First-principles data

1. tetragonal Li2ScBS4 (I-4): GGA-PBEsol (remark: without LO-TO splitting) highest Γ-point phonon frequency 599 cm-1
2. Mo2Si (I4/mcm), +5.4% shear strain between [100] and [001]: r²SCAN (remark: without LO-TO splitting) highest Γ-point phonon frequency 480 cm-1
3. trigonal CV2 (P-3m1), +1% uniaxial strain along [0001]: GGA-PBEsol (remark: without LO-TO splitting) highest Γ-point phonon frequency 700 cm-1
4. ZrTiZn4 (Pmmm): GGA-PBEsol (remark: without LO-TO splitting) highest Γ-point phonon frequency 263 cm-1
5. laitakarite (Bi4Se3), -4.5% uniaxial strain along [1-100]: r2SCAN+D3(BJ) (remark: without LO-TO splitting) highest Γ-point phonon frequency 173 cm-1
6. tetragonal Pt2CuIn (P4/mmm): HSE (remark: without LO-TO splitting) highest Γ-point phonon frequency 191 cm-1
7. Rb2SCl4IBr (I4mm): GGA-PBEsol (remark: without LO-TO splitting) highest Γ-point phonon frequency 331 cm-1
8. perovskite potassium zinc trifluoride (Pm-3m), at 15 GPa: GGA-PBEsol (remark: without LO-TO splitting) highest Γ-point phonon frequency 569 cm-1; vs lab value: KZnF3 (cubic perovskite, Pm-3m) at ambient pressure: highest zone-centre phonon = 440 cm⁻¹ (highest of three infrared-active f1u modes, infrared absorption)
9. tetragonal CsZn4BiAs2 (P4/mmm): GGA-PBEsol (remark: without LO-TO splitting) highest Γ-point phonon frequency 208 cm-1
10. monoclinic Ga2S2Se (Cc), -2% biaxial strain in the (001) plane: Hartree-Fock (remark: without LO-TO splitting) highest Γ-point phonon frequency 432 cm-1
11. tI16-B2CO, at 2.5 GPa: r²SCAN (remark: without LO-TO splitting) highest Γ-point phonon frequency 1235 cm-1
12. trigonal Ca2PH (P-3m1): r²SCAN (remark: without LO-TO splitting) highest Γ-point phonon frequency 564 cm-1
13. LaCu4In (F-43m): GGA-PBEsol (remark: without LO-TO splitting) highest Γ-point phonon frequency 228 cm-1
14. hexagonal Mg3PdGa2Al3 (P-62m): GGA-PBEsol (remark: without LO-TO splitting) highest Γ-point phonon frequency 302 cm-1
15. cubic Co7Ga (Fm-3m): HSE (remark: without LO-TO splitting) highest Γ-point phonon frequency 314 cm-1
16. ZrPt8 (I4/mmm): GGA-PBEsol (remark: without LO-TO splitting) highest Γ-point phonon frequency 213 cm-1
17. tetragonal ZrTaSi (I4/mmm), +4.5% shear strain between [001] and [100]: r²SCAN (remark: without LO-TO splitting) highest Γ-point phonon frequency 355 cm-1
18. cubic LiYAuTl (F-43m): MACE-MPA-0 (machine-learned potential) (remark: without LO-TO splitting) highest Γ-point phonon frequency 300 cm-1
19. B3 beryllium monosulfide: WC (remark: without LO-TO splitting) highest Γ-point phonon frequency 573 cm-1
20. CoPd3 (Pm-3m): GGA-PBEsol (remark: without LO-TO splitting) highest Γ-point phonon frequency 235 cm-1
21. CdHgTe2 (P-4m2), at 8 GPa: r²SCAN (remark: without LO-TO splitting) highest Γ-point phonon frequency 187 cm-1
22. triclinic ZnAsSe2S (P-1), on the lattice of ZnPSe2S: HSE06+D3(BJ) (remark: without LO-TO splitting) highest Γ-point phonon frequency 442 cm-1
23. Zr2PdSb3 (P-4m2), +3% biaxial strain in the (001) plane: PET-OMat-S (machine-learned potential) (remark: without LO-TO splitting) highest Γ-point phonon frequency 180 cm-1
24. Bi2S3 (P21/m): GGA-PBEsol (remark: without LO-TO splitting) highest Γ-point phonon frequency 261 cm-1
25. rhombohedral Na7SbO6 (R3): r2SCAN+D3(BJ)-ATM (remark: without LO-TO splitting) highest Γ-point phonon frequency 606 cm-1
26. rhombohedral CdSc2O (R3m): GGA-PBEsol (remark: without LO-TO splitting) highest Γ-point phonon frequency 443 cm-1
27. monoclinic TiZr2S2Se4 (C2/m): rVV10 (remark: without LO-TO splitting) highest Γ-point phonon frequency 297 cm-1
28. tetragonal MgCdZn2S4 (P-42m), +2% biaxial strain in the (001) plane, other dimensions held: PET-OMAD-S (machine-learned potential) (remark: without LO-TO splitting) highest Γ-point phonon frequency 329 cm-1
29. monoclinic InAl3As4 (Pm): PET-OMAD-S (machine-learned potential) (remark: without LO-TO splitting) highest Γ-point phonon frequency 356 cm-1
30. tetragonal AgGaSe2 (silver selenogallate) (P-4m2): r²SCAN (remark: without LO-TO splitting) highest Γ-point phonon frequency 266 cm-1; vs lab value: AgGaSe2 (I-42d): highest zone-centre phonon = 252.1 cm⁻¹ (polarised infrared spectroscopy)
31. trigonal Zn4SSe3 (P3m1): PET-OMat-S (machine-learned potential) (remark: without LO-TO splitting) highest Γ-point phonon frequency 299 cm-1
32. hexagonal LiCdAs (P63mc): GGA-PBEsol (remark: without LO-TO splitting) highest Γ-point phonon frequency 274 cm-1